Calculated properties

Calculations on ZnHg3Se2TeS [Pm, monoclinic] ((001) plane strained biaxially by +2%) with GGA-PBEsol yield a volume per atom of 28.3 Å³/atom. With PET-OMAD-S (machine-learned potential), we obtain for Ta2Ni [Fm-3m, cubic] (ε_[001] = +0.8%, uniaxial) a volume per atom of 17.0 Å³/atom. Measurements on unstrained Ta2Ni (I4/mcm) find a volume of 15.55 Å³/atom (diffraction). With GGA-PBE, we obtain for titanium aluminide (TiAl) [Pmmm, orthorhombic] (P4/mmm ordering) a volume per atom of 16.2 Å³/atom. With rev-vdW-DF2, we obtain for Zn3GeO4 [R3m] a volume per atom of 12.6 Å³/atom. With optB88-vdW, we obtain for trinickel boride (Ni3B) [Pnma, orthorhombic] a volume per atom of 9.5 Å³/atom. Experiment gives it a volume of 9.48 Å³/atom (293 K, diffraction). With Vashishta (force field), we obtain for SiO2 [C2] (at 5 GPa) a volume per atom of 14.6 Å³/atom. In the lab, SiO2 (P3221) at ambient pressure shows a volume of 13.03 Å³/atom (diffraction). With r²SCAN+D3(BJ), we obtain for ZrNBr [Pmmn] (+0.8% biaxial strain in the (001) plane) a volume per atom of 21.7 Å³/atom. When unstrained ZrNBr (Pmmn) is measured, the volume is 21.37 Å³/atom (diffraction). With GGA-PBEsol, we obtain for Ni2PdCo [Pmm2, orthorhombic] ((010) plane strained biaxially by +2.4%) a volume per atom of 11.9 Å³/atom. Calculations on HfCoCsO4 [Imm2, orthorhombic] with PBE+U yield a volume per atom of 21.5 Å³/atom. With PET-OMat-S (machine-learned potential), we obtain for spinel CdIn2O4 [Fd-3m] (+1.5% biaxial strain in the (110) plane) a volume per atom of 14.8 Å³/atom. Experiment gives unstrained CdIn2O4 (Fd-3m) a volume of 13.75 Å³/atom (diffraction). With r²SCAN, we obtain for t-hafnia (ε_[100] = +3%, uniaxial) a volume per atom of 11.2 Å³/atom. In experiments on unstrained HfO2 (P21/c), the volume is 11.53 Å³/atom (diffraction). Calculations on VNb2TaO10 [Pm, monoclinic] (ε_[100] = -0.5%, uniaxial) with CHGNet 0.3.0 (machine-learned potential) yield a volume per atom of 14.0 Å³/atom. Calculations on In3Sc2YN6 [Cm, monoclinic] with PET-OMat-S+D3(BJ) (machine-learned potential) yield a volume per atom of 12.5 Å³/atom. Calculations on FeB4 [Pnnm] with GGA-PBEsol yield a volume per atom of 7.1 Å³/atom. When it is measured, the volume is 7.28 Å³/atom (diffraction). With PET-OMat-S (machine-learned potential), we obtain for GaAlSc2N4 [Pmmm, orthorhombic] a volume per atom of 10.5 Å³/atom. Calculations on La2NiTiO6 [P4/mmm] with GGA-PBEsol yield a volume per atom of 11.5 Å³/atom. Calculations on In5GaN6 [P3m1, trigonal] (ε_[0001] = -2.4%, uniaxial) with GFN1-xTB (tight binding) yield a volume per atom of 16.4 Å³/atom. Calculations on MgCo4O5 [I-4] with rigid-ion Morse (force field) yield a volume per atom of 12.0 Å³/atom. With PET-OMAD-S (machine-learned potential), we obtain for NiAs-type molybdenum mononitride [P63/mmc, hexagonal] ((0001) plane strained biaxially by +1%) a volume per atom of 9.9 Å³/atom. In the lab, unstrained MoN (P63mc) shows a volume of 10.01 Å³/atom (diffraction). Calculations on AsSb3Se2Te4 [Pm, monoclinic] with PBE+D3(BJ) yield a volume per atom of 28.5 Å³/atom. With r²SCAN, we obtain for Ni2Mn [P-3m1, trigonal] a volume per atom of 10.4 Å³/atom. With PET-OMat-S (machine-learned potential), we obtain for hafnium titanate (HfTiO4) [Pc, monoclinic] (ε_[001] = +0.75%, uniaxial) a volume per atom of 11.0 Å³/atom. With non-SCC DFTB (tight binding), we obtain for willemite-II silicon nitride a volume per atom of 9.5 Å³/atom. Measurements on Si3N4 (P63/m) find a volume of 10.39 Å³/atom (150 K, diffraction). With PET-OMAD-S (machine-learned potential), we obtain for rock-salt GaN [Fm-3m] a volume per atom of 9.4 Å³/atom. As measured, GaN (P63mc) has a volume of 11.52 Å³/atom (diffraction).